Computed values

| compound | symmetry | theory | cell volume per atom [Å³ per atom] | measured |
|---|---|---|---|---|
| monoclinic C₁₁H₁₀Cl₂N₂ | No. 9 | r2SCAN+rVV10 | 10.3 | - |
| La2RhZnIn | P21/m | DFT-r2SCAN | 25.6 | - |
| Ba2HoCu4O8 | Cmmm | DFT-r2SCAN | 13.4 | - |
| orthorhombic SrRhIr | No. 74 | DFT-r2SCAN | 19.0 | - |
| monoclinic thulium pyrosilicate | No. 12 | DFT-r2SCAN | 12.6 | volume = 12.69 Å³/atom (293 K, diffraction) |
| monoclinic C₅H₁₀Br₂O₂ | No. 14 | r2SCAN+rVV10 | 10.3 | volume = 10.78 Å³/atom (173 K, diffraction) |
| trigonal NiTeSe | No. 156 | r2SCAN+rVV10 | 20.1 | - |
| rhombohedral Sr₂Cu₁₆Zn | No. 160 | DFT-r2SCAN | 14.2 | - |
| Y2RhIrSi4 | Amm2 | DFT-r2SCAN | 17.8 | - |
| monoclinic Li₄RhNbO₆ | No. 5 | DFT-r2SCAN | 9.1 | - |
| orthorhombic BaZnGeSe₄ | No. 40 | r2SCAN+rVV10 | 28.5 | - |
| tetragonal VAgAu₂ | No. 123 | DFT-r2SCAN | 16.7 | - |
| tetragonal KPbPuCl₆ | No. 102 | r2SCAN+U | 33.8 | - |
| monoclinic Rb₃SmP₂S₈ | No. 4 | r2SCAN+rVV10 | 26.4 | - |
| monoclinic NaCa₂ScBr₈ | No. 10 | r2SCAN+rVV10 | 30.4 | - |
| orthorhombic Mn₂ScO₄ | No. 74 | r2SCAN+U | 11.8 | - |
| monoclinic Rb₂Ac₂ZrS₆ | No. 12 | r2SCAN+rVV10 | 32.1 | - |
| Ba3Pd4Al4 | Cmcm | DFT-r2SCAN | 24.4 | - |
| orthorhombic Zr₂RhCu | No. 38 | DFT-r2SCAN | 17.9 | - |
| AgPb2MnCl8 | P2/m | r2SCAN+U+rVV10 | 26.7 | - |
| TaNb2Rh5 | Pbam | DFT-r2SCAN | 15.2 | - |
| LiBS3 | Pnma | DFT-r2SCAN | 16.1 | - |
| hexagonal Sc₃Zr₃FeTe₂ | No. 189 | DFT-r2SCAN | 21.3 | - |
| Li6CdIn | Amm2 | DFT-r2SCAN | 18.3 | - |